According to TM, an In(Hg) center in SnHgNa2Se4 in I-4 (1-in-4 replacement) (remark: doubtful: it includes the strain energy of another functional's geometry) has a substitution energy of -0.1 eV.

According to HISS, a neutral Ba vacancy in BaMgAl2Si in Imm2 (25-atom cell) has a density of states within about 0.4 eV of the Fermi energy of 0.221 states/eV per atom.

At the TM level, La2Mg2Sb2O in I4/mmm shows a density of states within about 0.4 eV of the Fermi energy of 0.455 states/eV per atom.

At the DFT-LDA level, the (010) NiTaHfSi2 surface in C2/m (5.7 Å slab) shows a calculated energy gap of 0.0 eV.

At the DFT (PBEsol) level, Ni2Ta3Ru3 in P4mm shows a mean atomic volume of 14 Å3/atom.

At the r2SCAN+D3(BJ) level, the (101) Zn4Rh5Si surface in P4/mmm (11.6 Å slab) shows a specific surface energy of 2.7 J m-2.

According to r2SCAN+SOC, the (11-20) Nb4GeC2Sb surface in P-6m2 (4.9 Å slab) has a workfunction of 4.0 eV.

According to DFT (PBEsol), GaAgSe2 in P-4m2 has a mean atomic volume of 24 Å3/atom. When GaAgSe2 (I-42d) is measured, the volume is 24.26 Å³/atom (diffraction).